Calculated properties

According to PBE, monoclinic In6N5P in Cm has a density of 6.226 g/cm3, an avg. NN distance rNN of 2.219 Å, a lattice parameter along the a axis of 13.57 Å, a unit-cell parameter b of 3.678 Å, a c of 8.759 Å and a β angle of the conventional unit cell of 105.4 degrees.
At the vdW-DF-cx level, monoclinic CoNiCuSn intermetallic in P2_1/m (+0.75% uniaxial strain along [001]) shows an average DOS within approximately ±0.2 eV of the Fermi level of 1.010 states/eV per atom, a spin polarization ratio near the Fermi energy of -48.62 % and a maximum site-projected spin moment of 1.147 μ_B.
According to r2SCAN, monoclinic Co3Li4OF8 in Cm (+1% biaxial strain in the (100) plane) has a net magnetization of 0.56 μB per atom.
At the r2SCAN level, MnP-type PdGe in Pnma shows a lattice parameter along the a axis of 5.753 Å, a unit-cell parameter b of 3.578 Å, a c of 6.276 Å, a density of 9.205 g/cm3 and an avg. NN distance rNN of 2.493 Å. Experiment gives PdGe (Pnma) a = 5.8, b = 3.5 Å (powder, X-ray diffraction, on the paper's own axes).
At the rigid-ion Morse (force field) level, TiSi3O8 in P2/m shows a volume of 8.8 Å³/atom.
According to rVV10, triclinic PtPdSe4O10 in P-1 (+1.6% uniaxial strain along [001]) has a strain energy of 0.334 meV atom⁻¹ and a stress along the uniaxial loading direction (positive for tension) of 0.452 GPa.
At the PBE level, cubic VRuSi (vanadium ruthenium silicide) in F-43m shows a formation energy from the elements of -0.25 eV atom⁻¹.
According to PBEsol, MgZnSi2O6 in C2/c has a volume of 10.9 Å³/atom.
At the GW (G0W0@PBE) level, SrC2-II in C2/c (-3% uniaxial strain along [001]) shows a theoretical lowest direct bandgap of 4.559 eV.
According to PBE+D3(BJ), orthorhombic K4Sb3 (potassium antimonide) in Cmcm (remark: doubtful: it includes the strain energy of another functional's geometry) has a formation energy from the elements of -0.41 eV atom⁻¹.
According to GFN1-xTB (tight binding), In3Al2NP4 in R3m (remark: without LO-TO splitting) has a highest Γ-point phonon frequency of 438 cm-1.
According to CHGNet 0.3.0 (machine-learned potential), orthorhombic KCuZrS3 (potassium copper zirconium sulfide) in Cmcm (+1% biaxial strain in the (100) plane) has a strain energy of 0.868 meV atom⁻¹ and a ⟨σ∥⟩ (tension positive) of 0.635 GPa.
According to LDA, monoclinic FeCo2NiB4 (iron cobalt nickel boride) in Pm (+1% biaxial strain in the (010) plane) has a strain energy of 2.274 meV atom⁻¹ and a ⟨σ∥⟩ (tension positive) of 4.975 GPa.
At the r2SCAN+rVV10 level, trigonal GdScO3 (gadolinium scandium oxide) in P3m1 shows a maximum site-projected spin moment of 6.742 μ_B.
According to LDA, hexagonal TiSiC2 in P6_3mc (+3% biaxial strain in the (0001) plane) has a volume of 11.8 Å³/atom.
At the PBE+U level, tetragonal Sr2NbZrO6 (strontium niobium zirconium oxide) in P4/mmm shows a bulk modulus of 162 GPa.